Task: estimate the RPBE result for monoclinic Al2AsP (Pm).
Answer: reciprocal of the direction-averaged inverse hole effective mass 0.292 m0

Q: What does r²SCAN give for an isolated sheet of Se2V (remark: doubtful)?
A: The N(E) within ~0.2 eV of E_F is 0.435 states/eV per atom, the spin polarization around the Fermi energy is 82.12 % and the maximum site-projected spin moment is 1.257 μ_B.

Task: estimate the PBEsol result for hexagonal N8Si3Zr3 (P-6).
Answer: calculated smallest direct gap 2.080 eV

Q: What does PBEsol give for trigonal Al4N3P (P3m1)?
A: The calculated density is 3.010 g/cc, the mean nearest-neighbour distance is 1.948 Å, the lattice parameter a is 3.265 Å, the unit cell dimension c is 10.81 Å and the average distance from the Al site to its first coordination shell is 1.943 Å.

Q: What does PBEsol give for tetragonal AgCo2Ti (P4/mmm)?
A: The ΔH_f is -0.05 eV atom⁻¹.

Q: What does PBEsol give for monoclinic Na6O8SiW (P2)?
A: The cell volume per atom is 11.7 Å3/atom.

Q: What does PBE give for ScFeO3 (R-3) (on the lattice of GaFeO3)?
A: The maximum site-projected spin moment is 3.620 μ_B.
As measured, unstrained ScFeO3 (R3c) has an ordered moment of 3.71 μB (for Fe, 5 K, neutron powder diffraction).

Q: What does SevenNet-0 (machine-learned potential) give for an isolated sheet of MoO2 (+4% in-plane biaxial strain)?
A: The E_strain is 16.70 meV atom⁻¹ and the mean in-plane 2D stress (positive = tensile) is 2.918 N/m.

Q: What does PET-OMAD-S (machine-learned potential) give for cubic InPt2 (Fd-3m)?
A: The ΔH_f is -0.21 eV atom⁻¹.

Q: What does PBE+D3(BJ) give for hexagonal AlB5N6 (P-6m2)?
A: The lattice parameter a is 2.643 Å, the calculated density is 2.241 g/cc and the mean nearest-neighbour distance is 1.526 Å.

Task: estimate the LDA result for Zr2S3Se (P3m1).
Answer: ΔH_f -1.68 eV atom⁻¹

Q: What does PBE give for trigonal Ge5Pb2Si5 (P3m1)?
A: The cell volume per atom is 25.1 Å3/atom.

Task: estimate the r²SCAN result for cubic Cu2InTm (Fm-3m).
Answer: ΔH_f -0.23 eV atom⁻¹

Q: What does MACE-MPA-0 (machine-learned potential) give for hexagonal PSc (P63/mmc)?
A: The cell volume per atom is 19.1 Å3/atom.
In experiments on PSc (Fm-3m), the volume is 18.74 Å³/atom (diffraction).

Task: estimate the SevenNet-l3i5 (machine-learned potential) result for ZrTi3Si8 (Cm).
Answer: cell volume per atom 15.0 Å3/atom

Task: estimate the MS2 result for α-cristobalite O2Si (P41212) ((100) biaxial strain, ε = -1%).
Answer: calculated smallest direct gap 6.002 eV
In the lab, unstrained O2Si (P42/mnm) shows an optical gap of 8.75 eV (single crystal, 290 K, optical absorption threshold).